InB5N6 (Cm); rev-vdW-DF2; energy of formation: -0.89 eV/atom
Li2AgSn (F-43m); PBEsol+D3(BJ); energy of formation: -0.46 eV/atom
Ta2SiTe2, free-standing 2D crystal; MS2; work function: 4.59 eV
MoP (P-6m2), at 1.5 GPa; DFT-PBEsol; density of states within about 0.2 eV of the Fermi level: 0.387 states/eV per atom; mean Fermi velocity: 6.265 10⁵ m/s; Drude plasma energy (mean over directions): 5.563 eV; Drude plasma energy (in the basal plane): 5.261 eV; Drude plasma energy (along c): 6.121 eV; resistivity times mean free path, ρλ (mean over directions): 10.96 10⁻¹⁶ Ω m²
TlCaBr3 (Pm-3m); GW (G0W0@LDA); theoretical smallest direct gap: 5.518 eV
CsCl-type NbRu; DFT-r2SCAN; volume: 15.8 Å³/atom; vs experimental value: volume 16.14 Å³/atom (diffraction)
Fe3Pt2 (P4/mmm); DFT-PBE; density: 13.64 g/cm³; mean distance to the nearest neighbour: 2.623 Å; lattice constant a: 2.751 Å; lattice constant c: 17.93 Å; mean distance from the Pt site to its 12 nearest neighbours: 2.711 Å
ordered Hf0.5Ti0.5O2 (Pmmn), pressurized to 2 GPa; optB88-vdW; hole mass (harmonic mean over directions): 1.157 m_e
CoCu (Fd-3m); DFT-PBEsol; net moment: 0.79 μB/atom
CdMnS2 (Cm), +1.6% uniaxial deformation along [100]; DFT-PBEsol; longest distance from Cd to its first shell of neighbours: 2.543 Å; mean transverse strain: -0.600 %
HfMg2 (Fd-3m); DFT-PBEsol; volume: 21.0 Å³/atom
Zr2TaC3 (I4/mmm); PET-MAD-S 1.6 (machine-learned potential); volume: 12.4 Å³/atom
Li2BaTa2O7 (I4/mmm); DFT-r2SCAN; hole mass (harmonic mean over directions): 1.446 m_e
ScAuGe (P6_3mc); rSCAN; theoretical band gap: 0.00 eV
Pd6GeSi2 (P-6), -1.5% biaxial strain in the (0001) plane; DFT-PBEsol (remark: doubtful: the k-mesh, or the interpolation on it, may be too coarse); density of states within about 0.2 eV of the Fermi level: 0.217 states/eV per atom
gamma-CuBr (F-43m), +1.6% uniaxial strain along [110], other dimensions held; BLYP; theoretical smallest direct gap: 0.726 eV; vs experimental value: unstrained CuBr (cubic, F-43m): band gap 2.94 eV (300 K, direct)
NbC (P-6m2), in the unit cell of NbN; PET-OMAD-S (machine-learned potential); lowest optical phonon at the zone centre (negative if imaginary): 482.0 cm⁻¹
alpha-AlH3, pressurized to 4.5 GPa; WC; theoretical smallest direct gap: 2.856 eV; vs experimental value: AlH3 (R-3c) at ambient pressure: optical gap 3.72 eV (powder, UV-vis diffuse reflectance absorption edge)
LaY3Pt4Bi4 (Cm); PET-OMAD-S (machine-learned potential); energy of formation: -1.04 eV/atom
CuMgS2 (P-4m2); PET-OMat-S (machine-learned potential); volume: 20.4 Å³/atom
MgAl2CGe (P3m1), uniaxial [0001] strain of +2.4%, laterally clamped; DFT-r2SCAN; density of states within about 0.2 eV of the Fermi level: 0.144 states/eV per atom; energy relative to the unstrained cell: 3.672 meV/atom; uniaxial stress, positive in tension: 3.051 GPa
MgZnNBr (R3m); RPBE+D3 (remark: doubtful); hole mass (harmonic mean over directions): 0.625 m_e
FePd (R-3m); revTPSS; density of states within about 0.2 eV of the Fermi level: 0.928 states/eV per atom; mean Fermi velocity: 3.722 10⁵ m/s; spin polarisation near the Fermi level: -69.25 %; largest spin moment on one atom: 2.981 μB; vs experimental value: FePd (CuAu (L1_0) type, ordered, P4/mmm): ordered moment 2.9 μB (for Fe, extrapolated to 0 K, neutron diffraction and magnetization)
Sn5MgO6 (P4mm), +1.6% biaxial strain parallel to (001), zero out-of-plane strain; PBE0@PBE; theoretical smallest direct gap: 2.734 eV
GeSi2O6 (C2); DFT-PBEsol (remark: doubtful); hole mass (harmonic mean over directions): 3.362 m_e
AuS (F-43m); PW91; theoretical band gap: 0.00 eV
ordered Sn0.5Ge0.5O (P4/nmm); rVV10; shear modulus (Hill average): 20.02 GPa; Young's modulus (Hill average): 51.97 GPa; elastic constant C11: 95.80 GPa; elastic constant C12: 92.90 GPa; elastic constant C13: 14.37 GPa
Li4TiCO6 (C2); DFT-r2SCAN (remark: doubtful); mean electron mass: 8.08 m_e
ZrOS (P3m1); vdW-DF; mean electron mass: 1.41 m_e
Sc3GaAl2N6 (Amm2), under biaxial strain of -2.4% in the (100) plane; DFT-r2SCAN; volume: 11.5 Å³/atom
zinc-blende GaSb (F-43m); PBEsol0; theoretical smallest direct gap: 0.835 eV; vs experimental value: band gap 0.81 eV (zincblende, 4 K)
SrHfSb2Te2 (P4mm), under biaxial strain of -1.5% in the (100) plane; DFT-PBEsol; mean in-plane stress, positive in tension: -1.125 GPa